Simulation summary

[LDA] hexagonal Zr2PdAuGa2 intermetallic (space group P-6m2), SL with (m, n) = (1, 1): average volume per atom = 16.8 Å^3/atom
[SevenNet-0 (machine-learned potential)] HfGa2 (space group P6/mmm) (remark: doubtful: it relaxed to a cell whose proportions differ from the given one's by over 8%): average volume per atom = 17.7 Å^3/atom [measured: HfGa2 (I41/amd): volume 17.36 Å³/atom (diffraction)]
[r2SCAN] rhombohedral Ba3PtPd8 intermetallic (space group R-3m): theoretical band gap = 0.00 eV
[PBEsol] TiPd2 (space group I4/mmm): D_calc = 9.663 g cm⁻³, avg. NN distance rNN = 2.655 Å, a = 3.229 Å, c = 8.594 Å, mean bond length at the Pd site for 10-fold coordination = 2.739 Å [measured: a = 3.24, c = 8.48 Å (MoSi2 type)]
[PET-OMat-S (machine-learned potential)] orthorhombic Mg2SeS (space group Pca2_1), SL with (m, n) = (2, 2): average volume per atom = 24.9 Å^3/atom
[MACE-MPA-0 (machine-learned potential)] WPtCu (space group P4/nmm): bulk modulus B0 = 198 GPa
[mBEEF] orthorhombic IrSiP (space group Pmn2_1): average volume per atom = 14.8 Å^3/atom
[r2SCAN] trigonal scandium aluminum telluride (ScAlTe2) (space group P-3m1), SL with (m, n) = (4, 4): D_calc = 5.240 g cm⁻³, avg. NN distance rNN = 2.939 Å, a = 4.115 Å, c = 28.28 Å, mean bond length at the Sc site for 6-fold coordination = 2.945 Å, mean bond length at the Al site for 6-fold coordination = 2.979 Å
[HSE06+BSE] rhombohedral rubidium scandium selenide (RbScSe2) (space group R3m): EB of the lowest-lying direct exciton = 0.389 eV, energy of the first bright exciton = 2.559 eV
[PBEsol+D3] NaLiPbGeBr6 (space group R3): hole conductivity effective mass (directional harmonic mean) = 0.884 mₑ
[rev-vdW-DF2] triclinic In2H2SeS (space group P1), SL with (m, n) = (1, 1): E_f = -0.34 eV atom⁻¹
[LDA] orthorhombic Nb2NiRu intermetallic (space group Pmmm), SL with (m, n) = (3, 3): theoretical band gap = 0.00 eV